PBEsol run on CdTe6Zn5 (space group P3m1) finished: V/N = 28.9 A^3/atom
PET-MAD-S 1.6 (machine-learned potential) run on RbLi2SbBr6 (space group R-3), -1.6% biaxial strain in the (0001) plane finished: V/N = 33.7 A^3/atom
PBEsol run on LaNNiO (space group Pmmm) finished: V/N = 12.7 A^3/atom
HSEsol run on CaCu2Se4Si (space group I-42m) finished: V/N = 22.6 A^3/atom
r²SCAN+SOC run on Au2BiIn2Sb (space group P-4m2) finished: V/N = 25.8 A^3/atom
r2SCAN run on Mg2PdSc (space group F-43m) finished: V/N = 18.8 A^3/atom
PET-OMat-S+D3(BJ) (machine-learned potential) run on In2S3 (space group C2/m) finished: V/N = 22.8 A^3/atom [lab value: In2S3 (R-3c): volume 21.83 Å³/atom (diffraction)]
MACE-MPA-0 (machine-learned potential) run on Ba2CdO6Te (space group Fm-3m) finished: V/N = 15.5 A^3/atom
SG4 run on AlAs6Ga3In2 (space group P-4m2) finished: V/N = 24.4 A^3/atom
PBEsol run on Br2ClCs3 (space group Cmcm) finished: V/N = 44.5 A^3/atom
r2SCAN run on AlAs6Ga2In3 (space group P3m1) finished: V/N = 25.6 A^3/atom
HSE06 run on AlBNP (space group Pmm2) finished: V/N = 11.0 A^3/atom
PET-OMat-S (machine-learned potential) run on CaWO4 (space group I41/a) finished: V/N = 13.6 A^3/atom [lab value: volume 13.04 Å³/atom (298 K, diffraction)]
GFN1-xTB (tight binding) run on InPd7 (space group I4/mmm) finished: V/N = 15.9 A^3/atom
r²SCAN+D3(BJ) run on Pd4SSe7 (space group P3m1) finished: V/N = 19.5 A^3/atom
r2SCAN run on Ga2MgN4Si (space group I-42m) finished: V/N = 11.0 A^3/atom
r2SCAN run on At2Cs2KNaO (space group Immm) finished: V/N = 40.0 A^3/atom
r²SCAN+rVV10 run on InNaSe2 (space group P-3m1), -1% biaxial strain in the (0001) plane finished: V/N = 23.4 A^3/atom [lab value: unstrained InNaSe2 (R-3m): volume 23.79 Å³/atom (diffraction)]
PBEsol run on TiZr (space group P4/mmm) finished: V/N = 19.4 A^3/atom
LDA run on La3LuO6 (space group P3m1) finished: V/N = 14.7 A^3/atom
MACE-MPA-0 (machine-learned potential) run on MnFeB2 (space group Amm2), +1.5% biaxial strain in the (001) plane finished: V/N = 8.0 A^3/atom
PBEsol run on InGa2AlN2As2 (space group Pm) finished: V/N = 17.2 A^3/atom
HISS run on CdAl4P4Te (space group R3m), -2% uniaxial strain along [11-20] finished: V/N = 22.3 A^3/atom
LDA run on α-Li2O, -4.5% biaxial strain in the (110) plane finished: V/N = 7.0 A^3/atom [lab value: unstrained Li2O (Fm-3m): volume 8.26 Å³/atom (diffraction)]